First-principles data

With r2SCAN, we obtain for MgH₂Se₂O₈ (P2₁/c, no. 14) an effective mass of electrons along the crystallographic b axis of 0.60 mₑ, an effective mass mn* for electrons 3° away from the a axis of 0.62 mₑ and an electron effective mass at 3° from the normal to the ab plane of 0.69 mₑ.
Calculations on InSiAs (Imm2, no. 44) with r2SCAN+rVV10 shifted to the HSE06 gap yield a refractive index na at 589 nm of 4.04, a nb(589 nm) of 4.57 and an index of refraction for c-polarized light (589 nm) of 4.29.
With r2SCAN+rVV10, we obtain for Cs2TeS4 (C2/m) an average electron effective mass of 0.69 mₑ.
With r2SCAN, we obtain for Zn₃Pd₄Mn (Pmmm, no. 47) a modulus of elasticity in shear of 57.9 GPa, a modulus of elasticity in tension of 155 GPa, a Poisson's ratio ν of 0.33, a density ρ of 9.90 g/cm3, a bulk modulus −V(∂P/∂V) of 155 GPa and a universal elastic anisotropy (AU) of 1.1.
Calculations on C₁₀H₈F₅O₄Re (P1̄, no. 2) with r2SCAN+rVV10 shifted to the HSE06 gap yield a principal refractive index at 589 nm (42° from a) of 1.70, a refractive index n at 36° from [010] (λ = 589 nm) of 1.91 and a n (λ = 589 nm, E at 48° to c) of 1.95.
Calculations on In₄Ni₂Mg (R3̄m, no. 166) with r2SCAN yield a hyperbolic bandwidth of 0.00 eV and an interband ε2 averaged over 800–2500 nm of 37.
With HSE06, we obtain for NaAuH3 (P-1) a computed band-gap energy of 2.5 eV.
With r2SCAN+rVV10, we obtain for C6H11AlCl2O (P-1) a V/N of 10 Å³/atom. Experimentally, C6H11AlCl2O (P-1) has a volume of 10.52 Å³/atom (120 K, diffraction).
With r2SCAN, we obtain for Pb₉Rb₄ (P2₁/m, no. 11) an avg. Bader charge (Rb) of 0.75 e and an avg. Bader charge (Pb) of -0.33 e.
With r2SCAN, we obtain for ordered PdGe₀.₅Si₀.₅ (Pmn2₁, no. 31) an interband ε2 averaged over 800–2500 nm of 25.
Calculations on RhRu₂Ta (P4/mmm, no. 123) with r2SCAN yield a λ at the reflectance dip of 610 nm and a R_min at the reflectivity dip of 55 %.
Calculations on PbRb₂Cl₂F₄ (I4/mmm, no. 139) with r2SCAN+rVV10 shifted to the HSE06 gap yield a zero-frequency electronic refractive index of 1.53, an ε∞ of 2.35, a real refractive index (589 nm) of 1.56, a birefringence in the long-wavelength limit of 0.110, a refractive-index anisotropy at 589 nm of 0.128 and an Abbe number of 34.